Calculated properties

DFT (PBEsol) run on YInN₂ (P4/nmm, #129), (001) in-plane biaxial strain of -0.75% finished: volume = 13.4 Å³ per atom
DFT (PBEsol) run on YSc₄InN₆ (Cm, #8), -1.5% [010] uniaxial strain finished: volume = 11.9 Å³ per atom
DFT (PBEsol) run on Gd₂CuO₄ (I4/mmm, #139) finished: volume = 12.5 Å³ per atom [experimental value: volume 12.75 Å³/atom (diffraction)]
DFT (PBEsol) run on RhCu2Al6 (P2/m) finished: volume = 16.2 Å³ per atom
DFT (PBE) run on 2H-CuGaO2 (P63/mmc), +2% biaxial strain in the (0001) plane finished: volume = 11.8 Å³ per atom [experimental value: unstrained CuGaO2 (R-3m): volume 11.32 Å³/atom (diffraction)]
SevenNet-0 (machine-learned potential) run on SrAl₂TiO₆ (R32, #155) finished: volume = 10.4 Å³ per atom
SevenNet-0 (machine-learned potential) run on TaWCo6 (P4/mmm), -3.6% biaxial strain in the (001) plane finished: volume = 11.6 Å³ per atom
non-SCC DFTB (tight binding) run on stishovite (SiO₂) (P4₂/mnm, #136), at p = 9 GPa finished: volume = 7.3 Å³ per atom [experimental value: SiO2 (P42/mnm) at ambient pressure: volume 7.75 Å³/atom (diffraction)]
DFT-LDA run on SrReH₉ (P6₃/mmc, #194) finished: volume = 8.4 Å³ per atom
PET-MAD-S 1.6 (machine-learned potential) run on ZrMoN₂ (R3̄m, #166) finished: volume = 11.1 Å³ per atom
DFT (PBE) run on La2WMoN6 (Pmm2), -1.2% uniaxial strain along [010] finished: volume = 13.9 Å³ per atom
Stillinger-Weber (force field) run on ordered HgS₀.₅Te₀.₅ (P3m1, #156), (0001) in-plane biaxial strain of -0.5% finished: volume = 28.9 Å³ per atom
DFT-LDA run on Rb₂Au₂I₅Cl (Cm, #8), (100) in-plane biaxial strain of -2% finished: volume = 33.7 Å³ per atom
MACE-MPA-0 (machine-learned potential) run on Hf₃W₂N₅ (R3̄m, #166) finished: volume = 11.2 Å³ per atom
DFT (PBEsol) run on InGa₂Al₃P₆ (Pm, #6) finished: volume = 21.1 Å³ per atom
MACE-MPA-0 (machine-learned potential) run on MoN (P6₃/mmc, #194) finished: volume = 9.9 Å³ per atom [experimental value: MoN (P63mc): volume 10.01 Å³/atom (diffraction)]